With HSE06@PBE, we obtain for the (11-20) surface of wurtzite AlSb (P63mc) (8.7 Å film) a calculated smallest direct gap of 1.820 eV. As measured, AlSb (F-43m) has a smallest direct gap of 2.22 eV (single crystal, 300 K, p-type, electroreflectance).
Calculations on a free-standing 2D crystal of ordered In0.5Ga0.5Se (No. 8) (number of layers: 1) with HSE06@PBE yield a calculated smallest direct gap of 2.583 eV.
Calculations on AlIn3Sc2N6 (No. 12) with DFT (r2SCAN) yield a calculated smallest direct gap of 2.523 eV.
Calculations on a free-standing 2D crystal of 3R-molybdenum disulphide (5 monolayers) with HSE06@PBE (remark: doubtful: the step to a band edge, which was taken from another method's bands, may not hold here) yield a calculated smallest direct gap of 2.123 eV.
Calculations on a sheet of delta-GaSe (P63mc) (1 layer) with r2SCAN+D3(BJ) yield a calculated smallest direct gap of 2.650 eV. As measured, GaSe (P63mc) has a band gap of 3.5 eV (film, 1 layer, 77 K, scanning tunnelling spectroscopy).
With DFT (PBEsol), we obtain for the (010) surface of Ga3PSb2 (Imm2) (12.7 Å film) a calculated smallest direct gap of 0.324 eV.
With DFT (PBE), we obtain for ordered Sn0.25Si0.75 (No. 160) a calculated smallest direct gap of 0.268 eV.
With HSE06@PBE, we obtain for the (100) surface of SiGeN2O (No. 4) (t_film = 9.5 Å) a calculated smallest direct gap of 4.730 eV.
Calculations on a free-standing 2D crystal of 3R-molybdenum diselenide (5 monolayers) with PW91 yield a calculated smallest direct gap of 1.266 eV. As measured, bulk MoSe2 (P63/mmc) has a smallest direct gap of 1.42 eV (bulk).
Calculations on the (001) surface of Al4GeO8 (C2/m) (7.6 Å film) with HSE06@PBE yield a calculated smallest direct gap of 3.406 eV.
With DFT-LDA, we obtain for GaP (gallium(III) phosphide) a calculated smallest direct gap of 1.372 eV. Measurements on it find a smallest direct gap of 2.78 eV (zincblende, 300 K).
With DFT (PBE), we obtain for a (001)-oriented film of LiBr (lithium bromide) (thickness ~14 Å, Ag replacing the outermost Li atoms) a calculated smallest direct gap of 2.988 eV.
Calculations on a sheet of α-GeSe (Pnma) (3 layers) with optB88-vdW yield a calculated smallest direct gap of 1.157 eV. In the lab, GeSe (Pnma) shows a smallest direct gap of 1.52 eV (nanostructure, 4 layers, diffuse reflectance).
Calculations on a sheet of Sb2Se3 (Pnma) (2 layers) with PBE+D3(BJ) yield a calculated smallest direct gap of 0.876 eV. When bulk Sb2Se3 (Pnma) is measured, the smallest direct gap is 1.22 eV.
With hybrid DFT (HSE06), we obtain for the (11-20) surface of ordered Sc0.25In0.25Al0.5N (No. 156) (t_film = 6.6 Å) a calculated smallest direct gap of 2.572 eV.
Calculations on the (11-20) surface of BiSb (R3m) (6.7 Å film) with DFT (PBEsol) yield a calculated smallest direct gap of 0.325 eV.
Calculations on ordered In0.5Ga0.5P (No. 156) with HSE06@PBE yield a calculated smallest direct gap of 1.179 eV. When In0.5Ga0.5P (alloy, F-43m) is measured, the band gap is 1.9 eV (298 K, direct, random alloy (disordered Ga/In)).
With hybrid DFT (HSE06), we obtain for the (11-20) surface of InAlGaP3 (No. 156) (t_film = 7.9 Å) a calculated smallest direct gap of 2.315 eV.
With hybrid DFT (HSE06), we obtain for a (110) film of SiO2 (about 11 Å thick) a calculated smallest direct gap of 5.494 eV.
With DFT (PBE), we obtain for the (11-20) surface of GeSiCSn (P3m1) (3.7 Å film) a calculated smallest direct gap of 0.781 eV.
Calculations on a free-standing 2D crystal of 2H-tungsten telluride (3 monolayers) with DFT (PBEsol) yield a calculated smallest direct gap of 1.020 eV.
Calculations on the (100) surface of ordered Hf0.5Zr0.5O2 (No. 59) (t_film = 3.6 Å) with DFT (PBEsol) yield a calculated smallest direct gap of 3.704 eV.
Calculations on the (101) surface of SnSi2 (I41/amd) (4.0 Å film, hydrogen-capped) with PBE0 yield a calculated smallest direct gap of 2.774 eV.
Calculations on rock salt calcium selenide (No. 225) with DFT-LDA yield a calculated smallest direct gap of 2.893 eV. Measurements on it find a smallest direct gap of 4.9 eV (NaCl type, single crystal, 2 K, direct gap at X point).